Calculated properties

formula  symmetry  functional  remark  E_f [eV/atom]  measured
Ge3Nb  I4/mmm  PET-OMat-S (machine-learned potential)  -  0.12  -
LiMgRhSn  F-43m  PBEsol  -  -0.54  -
Ca2N2Zn  I4/mmm  PBEsol+D3  -  -1.07  formation enthalpy = -379 kJ/mol (298 K, calorimetry)
CdHgS2  P-4m2  PET-OMAD-S (machine-learned potential)  -  -0.41  -
As2BGa  R3m  MACE-MPA-0+D3(BJ) (machine-learned potential)  -  0.09  -
AlGa2P2Sb  I-4m2  PET-OMat-S (machine-learned potential)  -  -0.34  -
TaZrC2  P4/mmm  r2SCAN  -  -0.91  -
I4K2Mg  I4/mmm  optB88-vdW  -  -1.81  -
half-Heusler LiZnAs  F-43m  PET-MAD-S 1.6+D3(BJ) (machine-learned potential)  -  -0.65  -
AlGaN3Sc  P3m1  r²SCAN+rVV10  -  -1.32  -
BaFSbZn  P4/nmm  PBEsol  -  -1.80  -
As2CCa  R-3m  AM05  -  0.30  -
CsI4Rb3  Pm-3m  PBEsol  -  -1.65  -
GeMoW  P3m1  PBEsol  -  0.27  -
SrGe2 (strontium digermanide)  P6/mmm  r²SCAN+D3(BJ)-ATM  -  -0.50  -
NaNSe3  R-3c  r2SCAN  doubtful: it includes the strain energy of another functional's geometry  0.19  -
SSeZn2  P3m1  PET-OMAD-S (machine-learned potential)  -  -0.74  -
C3Hf2Zr  I4/mmm  optB88-vdW  -  -1.11  -
Mg6Bi3Sb  Cm  LAK  doubtful: it includes the strain energy of another functional's geometry  -0.15  -
C2Hf2NNb  P3m1  r2SCAN  -  -1.23  -
LuRbSe2  R-3m  PET-OMAD-S (machine-learned potential)  -  -1.56  -
L21 AlRu2Ti  -  LDA  -  -0.75  -
CuIn2Ir  P4/mmm  r2SCAN  -  -0.01  -
IrRhAl2  P3m1  LDA  -  -0.33  -
Pt2Si2Zr  I4/mmm  r2SCAN  doubtful: it includes the strain energy of another functional's geometry  -0.88  -
CuIr  P-6m2  PBE  -  0.15  -
AgTi  P4/nmm  r2SCAN  -  -0.04  formation enthalpy = -3.199 kJ/mol (powder, direct synthesis calorimetry)
AgAl2Ti  P3m1  MACE-MPA-0 (machine-learned potential)  -  -0.06  -
InN4ScY2  R-3m  LDA  -  -1.61  -
CuW3  Pm-3m  PET-OMat-S (machine-learned potential)  -  0.29  -
AgPt2Ru  P3m1  PBE  -  0.17  -
TaNbN2  P-3m1  r2SCAN  -  -1.28  -